First-principles data

Ta4WC5 (R-3m, #166) (-0.75% (0001) biaxial strain) was studied in MACE-MPA-0 (machine-learned potential), where its volume per atom equals 11.0 Å³/atom. Within PET-MAD-S 1.6 (machine-learned potential), Au3Sn (P-6m2) (at 7.5 GPa) is found to have a volume per atom of 18.4 Å³/atom. ordered Ba0.5Sr0.5Hf0.5Ti0.5O3 (Pmmm, #47) (-0.5% (001) biaxial strain) was studied in DFT-PBE, where its volume per atom equals 13.6 Å³/atom. GeTiO3 (Pm-3m) was studied in DFT (LDA), where its volume per atom equals 11.1 Å³/atom. iron(III) tantalate (F222, #22) (-0.8% uniaxial deformation along [100]) was studied in PET-OMat-S (machine-learned potential), where its volume per atom equals 12.8 Å³/atom. KIn2CP (P4mm, #99) (-0.75% (110) biaxial strain) was studied in MACE-MPA-0 (machine-learned potential), where its volume per atom equals 26.7 Å³/atom. Within DFT (LDA), ScSbSe2Te (R3m, #160) is found to have a volume per atom of 25.9 Å³/atom. Within DFT-PBE, RuCoSi4 (P4/mmm, #123) (at 12 GPa) is found to have a volume per atom of 13.1 Å³/atom. antifluorite potassium hexachlorostannate(IV) was studied in PET-OMat-S (machine-learned potential), where its volume per atom equals 30.0 Å³/atom. Experimentally, K2SnCl6 (Fm-3m) has a volume of 27.64 Å³/atom (diffraction). Ta3WN4 (Imm2) (+2% biaxial strain in the (010) plane) was studied in SevenNet-l3i5 (machine-learned potential), where its volume per atom equals 11.2 Å³/atom. Au5In (Pmm2, #25) was studied in DFT (LDA), where its volume per atom equals 17.5 Å³/atom. ordered Ga0.5Al0.5P0.75As0.25 (Pm, #6) (+3.6% (100) biaxial strain) was studied in PBE+D3(BJ), where its volume per atom equals 22.2 Å³/atom.